Computed values

formula & space group & system & measured & method & remark & result \\
\hline
orthorhombic CsYHgSe$_3$ (cesium yttrium mercury selenide) & Cmcm, orthorhombic & - & a = 4.223, b = 15.839, c = 10.997 Å (153 K, diffraction, on the paper's own axes) & vdW-DF2 & - & length of lattice vector a 4.423 Å; b 16.400 Å; unit-cell edge length c 11.477 Å \\
perovskite KCoF3 & Pm-3m & - & - & r²SCAN+U & - & E$_f$ -2.69 eV atom⁻¹ \\
YAg2 & I4/mmm & - & - & SCAN & - & atomic volume 20.9 Å^3/atom \\
beta-brass (CuZn) & - & - & shear modulus = 36.9 GPa (298 K, Hill average of single-crystal elastic constants, ultrasonic), Poisson's ratio = 0.356 (298 K, adiabatic, Hill average of single-crystal elastic constants, ultrasonic), C11 = 129.1 GPa (experiment), C12 = 109.6 GPa (0 K, ultrasonic pulse-echo down to 4.2 K); CuZn (bcc): Young's modulus = 98.067 GPa (polycrystal) & r2SCAN meta-GGA & - & isotropic shear modulus 40.1 GPa; tensile modulus (isotropic) 110 GPa; Poisson's ratio of a randomly oriented polycrystal 0.366; elastic constant C$_{11}$ 147 GPa; elastic constant C$_{12}$ 130 GPa; elastic constant C$_{13}$ 130 GPa \\
ZrIr & Pm-3m & - & volume = 18.26 Å³/atom (diffraction) & rev-vdW-DF2 & - & atomic volume 17.8 Å^3/atom \\
monoclinic NaP$_2$S$_6$Sm & P2$_1$/c, monoclinic & - & - & SCAN & - & E$_f$ -1.10 eV atom⁻¹ \\
GdAl2 & Fd-3m & - & saturation moment per atom = 2.37 μB & vdW-DF-cx & - & magnetization M 2.46 μ_B/atom \\
D88 Si$_3$Zr$_5$ & - & - & a = 7.886 Å (hexagonal) & DFT-LDA & - & length of lattice vector a 7.883 Å; unit-cell edge length c 5.467 Å \\
alamosite (lead metasilicate) & - & - & a = 11.195, b = 7.037 Å (single crystal, single-crystal X-ray diffraction, on the paper's own axes) & r2SCAN meta-GGA & - & length of lattice vector a 11.248 Å; b 7.058 Å; unit-cell edge length c 13.032 Å \\
orthorhombic EuMnO$_3$ (europium manganite) & Pnma, orthorhombic & - & a = 5.866, b = 7.448, c = 5.34 Å (diffraction, on the paper's own axes) & optB88-vdW & - & length of lattice vector a 5.424 Å; b 7.660 Å; unit-cell edge length c 5.407 Å \\
CsCdAuS2 & Cmme & - & a = 6.583, b = 14.055, c = 6.037 Å (diffraction, on the paper's own axes) & DFT-LDA & - & length of lattice vector a 6.367 Å; b 13.469 Å; unit-cell edge length c 6.028 Å \\
scheelite-type calcium tungstate & - & on the r2SCAN structure & - & r²SCANh & - & calculated E$_g$ 5.46 eV \\
monoclinic BaAl$_4$Se$_7$ (barium aluminum selenide) & Pc, monoclinic & - & - & r²SCAN-L & - & length of lattice vector a 7.674 Å; b 6.565 Å; unit-cell edge length c 14.798 Å; interaxial angle β 121.10 ° \\
Er & P63/mmc & - & C33 = 84.7 GPa (single crystal), C44 = 28.1 GPa (hcp, single crystal, 298 K, adiabatic) & AM05 & - & elastic constant C$_{33}$ 94.3 GPa; elastic constant C$_{44}$ 30.1 GPa; elastic constant C$_{66}$ 30.9 GPa \\
cubic Cd$_2$Re$_2$O$_7$ (cadmium rhenium oxide) & Fd$\bar{3}$m, cubic & - & - & MS2 & in its own antiferromagnetic order & magnetization M 0.00 μ_B/atom \\
cubic KF (potassium fluoride) & Fm$\bar{3}$m, cubic & - & bulk modulus = 30.5 GPa (NaCl structure, 298 K, adiabatic) & PET-MAD, Reuss's bound at 300 K, on a structure that the potential relaxed and DFT didn't & - & bulk modulus B 32 GPa \\
C15 V$_2$Zr & - & - & - & DFT-LDA & - & E$_f$ 0.05 eV atom⁻¹ \\
Mn$_2$Ta Laves phase & - & - & formation enthalpy = -0.1503 eV/atom (C14 Laves, MgZn2-type, high-temperature direct synthesis calorimetry) & r²SCAN+rVV10 & - & E$_f$ -0.12 eV atom⁻¹ \\
monoclinic CdCuO$_6$Se$_2$ & P2$_1$/c, monoclinic & - & - & optB88-vdW & - & spin moment at the Cu site 0.59 μ_B \\
rhodochrosite (MnCO3) & R-3c & - & - & revPBE+D3 & D3 may have made this false; in its own antiferromagnetic order & magnetization M 0.00 μ_B/atom \\
cubic vacancy-ordered double perovskite rubidium hexaiodotellurate & - & - & - & r2SCAN meta-GGA & - & atomic volume 45.4 Å^3/atom \\
diaspore (aluminum oxyhydroxide) & Pnma, orthorhombic & - & a = 9.425, b = 2.845, c = 4.401 Å (diffraction, on the paper's own axes) & vdW-DF3-opt2 & - & length of lattice vector a 9.454 Å; b 2.856 Å; unit-cell edge length c 4.395 Å \\
Cs2CdGe3Se8 & P212121 & - & band gap = 2.49 eV (orthorhombic) & r2SCAN meta-GGA & - & calculated minimum direct band gap 1.97 eV \\
FeGe2 & I4/mcm & - & - & r2SCAN meta-GGA & - & atomic volume 14.3 Å^3/atom \\
LaRhO3 & Pnma & - & volume = 12.43 Å³/atom (294 K, diffraction) & optB86b-vdW & - & atomic volume 12.5 Å^3/atom \\
jeppeite (K2Ti6O13) & C2/m & - & band gap = 3.5 eV (powder) & vdW-DF3-opt2 & - & calculated E$_g$ 2.87 eV \\
monoclinic NaSb (sodium antimonide) & P2$_1$/c, monoclinic & - & volume = 29.80 Å³/atom (diffraction) & PBE+D3 & - & atomic volume 28.1 Å^3/atom \\
orthorhombic cesium lead bromide & - & on the r2SCAN+rVV10 structure & - & PBE0 & - & calculated minimum direct band gap 3.27 eV \\
ε-cobalt monosilicide & - & - & formation enthalpy = -24 kcal/mol (FeSi type) & vdW-DF-cx & - & E$_f$ -0.66 eV atom⁻¹ \\
cubic intermetallic CeRh$_3$ & Pm$\bar{3}$m, cubic & - & - & rVV10 & - & E$_f$ -0.62 eV atom⁻¹ \\
orthorhombic K$_2$SO$_4$ (potassium sulfate) & Pnma, orthorhombic & - & highest zone-centre phonon = 1146 cm⁻¹ (powder, Raman) & DFT (PBEsol) & without LO-TO splitting & highest Γ-point phonon frequency 1141 cm-1 \\
L12 scandium trialuminide & Pm$\bar{3}$m, cubic & - & - & optB86b-vdW & - & atomic volume 17.1 Å^3/atom \\